First-principles data

At the hybrid DFT (HSE06) level, InCu4Mn (space group No. 216) (under uniaxial strain of +3% in the [110] direction) shows a softest optical mode frequency at q = 0 (negative if unstable) of 74.69 cm^-1.
At the DFT (r2SCAN) level, Pt3Ti2 (space group No. 139) (remark: without LO-TO splitting) shows a highest Γ-point phonon frequency of 285 cm^-1.
At the DFT (PBEsol) level, Li3Na3TePo2 (space group No. 44) (under uniaxial strain of +2.25% in the [001] direction) shows a softest optical mode frequency at q = 0 (negative if unstable) of 40.80 cm^-1, a relative permittivity εr (electronic contribution, averaged over directions) of 5.223 and an isotropically averaged refractive index n(λ → ∞) of 2.285.
According to DFT (PBEsol), CdAu3Y4 (space group No. 123) (at the lattice parameters of Y4Au3Zn) has a softest optical mode frequency at q = 0 (negative if unstable) of 43.59 cm^-1.
According to DFT (r2SCAN), Ga2In2Ba (space group No. 139) ((110) in-plane biaxial strain of +1.2%) has a cell volume per atom of 26 Å3/atom.
At the hybrid DFT (HSE06) level, Y2La2O (space group No. 123) shows a calculated E_gap of 0.0 eV.
According to r²SCAN+rVV10, CuNiBa (space group No. 187) has an E_f of 0.1 eV/atom.
According to rVV10, HfZrS3Te (space group P3m1) (-0.75% biaxial strain in the (0001) plane) (remark: without LO-TO splitting) has a highest Γ-point phonon frequency of 321 cm^-1.
As measured, SnS (Pnma) has a volume of 24.19 Å³/atom (diffraction). According to rev-vdW-DF2, SnS (space group Cmc21) has a cell volume per atom of 25 Å3/atom.
At the v2-sregTM level, SnZrSeTe3 (space group No. 156) shows a density of states N(E) averaged over approximately EF ± 0.2 eV of 0.562 states/eV per atom.
At the DFT (r2SCAN) level, Zn3HgSe2Te2 (space group No. 156) (under uniaxial strain of -1.5% in the [11-20] direction) shows a length of lattice vector a of 4.234 Å, a cell length c of 14.09 Å, a density ρ of 6.215 g/cm3, a ⟨dNN⟩ of 2.558 Å, a shortest center-to-vertex distance in the Te coordination polyhedron of 2.608 Å and a distance from tellurium to the furthest atom in its first coordination sphere of 2.769 Å.
At the hybrid DFT (HSE06) level, CuAgTi2 (space group No. 99) (remark: doubtful: it includes the strain energy of another functional's geometry) shows an E_f of -0.1 eV/atom.
When ZrO2 (ZrO2 type, 7-coordinated, P21/c) is measured, the bulk modulus is 210 GPa. At the DFT (PBEsol) level, t-zirconium(IV) oxide shows a bulk modulus K of 191 GPa.
At the EAM (force field) level, hcp titanium shows a softest optical mode frequency at q = 0 (negative if unstable) of 148.0 cm^-1.
At the MN15 level, SnZrO4 (space group No. 15) shows a calculated smallest valence-to-conduction band gap at the same k-point of 7.047 eV.
According to DFT (PBEsol), Sr3BaSSe3 (space group No. 47) has a bulk modulus K of 46 GPa.